Calculations on RhNi4 intermetallic (I4/mmm) (-1% biaxial strain in the (001) plane) with rVV10 yield a net magnetization of 0.69 Bohr magnetons per atom.
With DFT (PBEsol), we obtain for Fe3CoPdMn intermetallic (P3m1) a density of 8.993 g/cm³, an avg. NN distance r_NN of 2.424 Å, a unit-cell edge length a of 4.044 Å, a lattice constant c of 5.057 Å and a mean distance between the manganese site and the 11 closest atoms of 2.587 Å.
With rev-vdW-DF2, we obtain for ZnAl4Sb4S (R3m) a CBM effective mass of 0.12 m_0.
Calculations on Ta5Mn4Co intermetallic (P4/mmm) with DFT (PBEsol) yield an aggregate shear-wave velocity V_S of 2.681 km s⁻¹ and a θ_D from elastic constants of 371.9 K.
Calculations on SiGe (Pnnm) with HSE06 hybrid DFT yield a volume per atom of 21.3 Å³ per atom.
With DFT (PBEsol), we obtain for Ge2Sn2Se3Te (P4mm) an enthalpy of formation of -0.28 eV per atom.
With DFT (PBEsol), we obtain for Ca2CoNi3P4 (calcium cobalt nickel phosphide) (P-4m2) an enthalpy of formation of -0.88 eV per atom.
Calculations on RbIF6 (R-3m) with DFT (PBEsol) yield a G_H of 6.69 GPa, a VRH-averaged elastic modulus E of 17.45 GPa, a single-crystal elastic constant C11 of 29.12 GPa, a single-crystal elastic constant C12 of 14.07 GPa and a single-crystal elastic constant C13 of 6.04 GPa.
With DD-PBE0, we obtain for BaSrRhH5 (barium strontium rhodium hydride) (Imm2) a computed minimum direct energy gap of 1.171 eV.
Calculations on SnSi4O9 (C2) (at 6 GPa) with evGW0@r2SCAN yield a computed minimum direct energy gap of 5.523 eV.
With HSE06 hybrid DFT, we obtain for TiPt2Si6 (P-3m1) (on the lattice of TiNi2Si6) a density of electronic states g(E) within roughly 0.2 eV on either side of the Fermi level of 0.298 states/eV per atom.
With TM, we obtain for Bi3O (P63/mcm) (remark: doubtful) a density of electronic states g(E) within roughly 0.2 eV on either side of the Fermi level of 0.299 states/eV per atom.
Calculations on Sr2HfIrO6 (strontium hafnium iridium oxide) (C2/m) with r2SCAN+D3(BJ) yield an enthalpy of formation of -2.79 eV per atom.
Calculations on HfZrW2C2N2 (C2/m) with HSE06 hybrid DFT yield a density of electronic states g(E) within roughly 0.4 eV on either side of the Fermi level of 0.313 states/eV per atom.
With DFT (PBEsol), we obtain for W3Nb3Pt2 intermetallic (Pmm2) a θ_D from elastic constants of 341.7 K.
Calculations on MgHg2Zn3Te6 (magnesium mercury zinc telluride) (Pmm2) (at 2 GPa) with HSE06 hybrid DFT yield a unit-cell edge length a of 4.408 Å, a cell parameter along the b axis of 4.415 Å, a lattice constant c of 18.81 Å, a density of 6.293 g/cm³ and an avg. NN distance r_NN of 2.682 Å.
With r2SCAN meta-GGA, we obtain for Al3PBi2 (P4/mmm) a density of electronic states g(E) within roughly 0.2 eV on either side of the Fermi level of 0.432 states/eV per atom.
Calculations on La2TaN3O (Immm) with DFT (PBEsol) yield a frequency of the lowest Γ-point optical mode (negative values denote imaginary frequencies) of -293.5 cm-1.
Calculations on Ti2Pt3S3Se7 (P3m1) (at 4 GPa) with r2SCAN+D3(BJ) yield a change in cell volume of -8.355 %.
In the lab, LaFeO3 (Pnma) shows a formation enthalpy of -1374 kJ/mol (298 K). Calculations on LaFeO3 (lanthanum orthoferrite) (R-3c) with HSE06 hybrid DFT (remark: doubtful: it includes the strain energy of another functional's geometry) yield an enthalpy of formation of -2.65 eV per atom.
With r2SCAN-L, we obtain for CeHI2 (P63/mmc) a density of electronic states g(E) within roughly 0.2 eV on either side of the Fermi level of 1.404 states/eV per atom, a spin polarization ratio near the Fermi energy of 100 % and a highest spin magnetic moment among all atomic sites of 0.958 μB.
With r2SCAN meta-GGA, we obtain for Mg2TaSe3 (P-3m1) a density of electronic states g(E) within roughly 0.2 eV on either side of the Fermi level of 0.331 states/eV per atom, a G_H of 44.87 GPa, a VRH-averaged elastic modulus E of 114.9 GPa, a single-crystal elastic constant C11 of 139.8 GPa, a single-crystal elastic constant C12 of 49.59 GPa and a single-crystal elastic constant C13 of 67.22 GPa.
With DFT (PBEsol), we obtain for La2Cr3Si (P63/mmc) an enthalpy of formation of 0.18 eV per atom.
Calculations on Mo (molybdenum) (-1.5% biaxial strain in the (111) plane) with DFT-LDA yield a density of electronic states g(E) within roughly 0.2 eV on either side of the Fermi level of 0.626 states/eV per atom and a mean Fermi speed of 7.954 10⁵ m/s.